Calculated properties

## CsZnP (P-6m2)
MS1 results
remark: doubtful
electron effective mass: 0.18 m_e

## Mg2Zn2S3Se (Pm), uniaxial strain ∥ [010]: +1.6%
PBEsol results
static dielectric constant: 8

## ZrRuFeGe (F-43m)
SevenNet-0 (machine-learned potential) results
lowest optical phonon at the zone centre (negative if imaginary): 77.46 cm⁻¹

## NaGeSb (P6_3mc), biaxial ε_∥ = -1%, (0001) plane
vdW-DF3-opt2 results
energy relative to the unstrained cell: 0.930 meV/atom
mean in-plane stress, positive in tension: -0.368 GPa

## BaAg2Sn2 (Fmmm)
HSE06 results
volume: 27 Å³/atom
measured: BaAg2Sn2 (I4/mmm): volume 26.26 Å³/atom (diffraction)

## 4H-zinc sulfide, [1-100], [11-20] shear strain component = +6.75%
vdW-DF3-opt1 results
energy relative to the unstrained cell: 9.068 meV/atom
shear stress: 2.207 GPa

## Y2WN4 (Fddd)
vdW-DF2 results
formation energy: -1.6 eV/atom

## MgTa2O6 (C2/m)
r2SCAN results
lowest optical phonon at the zone centre (negative if imaginary): -104.5 cm⁻¹
long-wavelength refractive index (mean over directions): 1.964
measured: MgTa2O6 (P42/mnm): refractive index 2.18 (along c, direct focusing in a polarizing microscope)